DFT results

Crystal & Symmetry & Theory & Result & lab value \\
\hline
USCl$_3$ & Imma & r2SCAN+rVV10 & largest spin moment within a sphere 1.14 μB; best other order less best altermagnet -0.9 meV per magnetic atom & - \\
V$_2$Pd$_6$Cu & Fmmm & r2SCAN & largest spin moment within a sphere 1.53 μB & - \\
Zr4CoZn3 & P4/mmm & r2SCAN & largest spin moment within a sphere 1.64 μB & - \\
ordered Hf$_{0.5}$Zr$_{1.5}$Co & Fmm2 & r2SCAN & largest spin moment within a sphere 0.83 μB; best other order less best altermagnet -25 meV per magnetic atom & - \\
Zn$_2$Fe$_3$VO$_8$ & C2/m & r2SCAN+U & largest spin moment within a sphere 4.00 μB & - \\
FeAs3O9 & Cc & r2SCAN+U & largest spin moment within a sphere 4.06 μB; mean spin splitting in the top 1 eV of filled states 0.024 eV; mean spin splitting in the bottom 1 eV of empty states 0.021 eV; best other order less best altermagnet 0.3 meV per magnetic atom & - \\
2H-barium manganite & P6$_3$/mmc & r2SCAN+U & largest spin moment within a sphere 2.54 μB; best other order less best altermagnet -1.3 meV per magnetic atom & ordered moment 1.31 μB (for Mn, 1.7 K, neutron powder diffraction) \\
Y$_8$NiPd$_2$ & C2/m & r2SCAN & largest spin moment within a sphere 0.54 μB & - \\
AuNi₂MnN & No. 123 & r2SCAN & largest spin moment within a sphere 3.28 μB & - \\
Mn$_2$NiAuN & P4/mmm & r2SCAN & largest spin moment within a sphere 3.34 μB; best other order less best altermagnet -101 meV per magnetic atom & - \\
NbFeB4 & Pbam & r2SCAN & largest spin moment within a sphere 0.98 μB; best other order less best altermagnet -15 meV per magnetic atom & - \\
ZrVBr$_6$ & P$\bar{3}$1m & r2SCAN+U+rVV10 & largest spin moment within a sphere 2.47 μB & - \\
Co$_3$CrSe$_4$ & P$\bar{4}$3m & r2SCAN & largest spin moment within a sphere 2.63 μB & - \\
K$_2$VAs$_2$ & Ibam & r2SCAN+rVV10 & largest spin moment within a sphere 1.34 μB & - \\
Y$_2$Co$_2$In$_2$C & C2/m & r2SCAN & largest spin moment within a sphere 1.08 μB & - \\
V$_2$PdPt$_3$ & Pmm2 & r2SCAN & largest spin moment within a sphere 1.22 μB & - \\
TlMnSbTe3 & P21/m & r2SCAN+rVV10 & largest spin moment within a sphere 4.26 μB & - \\
Mg$_{14}$CrAl & Amm2 & r2SCAN & largest spin moment within a sphere 4.02 μB & - \\
Ba$_6$Y$_2$PtRu$_3$O$_{18}$ & P3m1 & r2SCAN & largest spin moment within a sphere 1.46 μB & - \\
Ag$_4$CuCl$_8$ & C2/m & r2SCAN+U+rVV10 & largest spin moment within a sphere 0.49 μB & - \\
CaLaCr$_2$O$_6$ & Pmn2$_1$ & r2SCAN+U & largest spin moment within a sphere 2.24 μB; best other order less best altermagnet -5.0 meV per magnetic atom & - \\
MgNiF5 & C2/c & r2SCAN+U & largest spin moment within a sphere 0.91 μB; mean spin splitting in the top 1 eV of filled states 0.029 eV; mean spin splitting in the bottom 1 eV of empty states 0.062 eV; best other order less best altermagnet 0.0 meV per magnetic atom & - \\
FeZn$_4$ & I4/m & r2SCAN & largest spin moment within a sphere 2.57 μB & - \\
CaV4O6 & P21/m & r2SCAN+U & largest spin moment within a sphere 1.77 μB; best other order less best altermagnet -139 meV per magnetic atom & - \\
TiV$_2$Ga & Cmcm & r2SCAN & largest spin moment within a sphere 0.62 μB & - \\
Y$_2$MnCo$_2$ & Immm & r2SCAN & largest spin moment within a sphere 3.65 μB & - \\
HfTi$_6$Sn$_4$ & R$\bar{3}$m & r2SCAN & largest spin moment within a sphere 0.70 μB & - \\
VPt$_6$Zn & P4/mmm & r2SCAN & largest spin moment within a sphere 1.27 μB & - \\
Ba$_3$MgRuIrO$_9$ & P$\bar{3}$m1 & r2SCAN & largest spin moment within a sphere 1.39 μB & - \\
Y$_4$FeIn & C2/c & r2SCAN & largest spin moment within a sphere 2.48 μB & - \\
FeSiB & C2/m & r2SCAN & largest spin moment within a sphere 1.08 μB & - \\
C$_{14}$H$_{10}$Cl$_4$Fe$_2$N$_8$ & P2$_1$/c & r2SCAN+rVV10 & largest spin moment within a sphere 3.43 μB; best other order less best altermagnet -5.4 meV per magnetic atom & - \\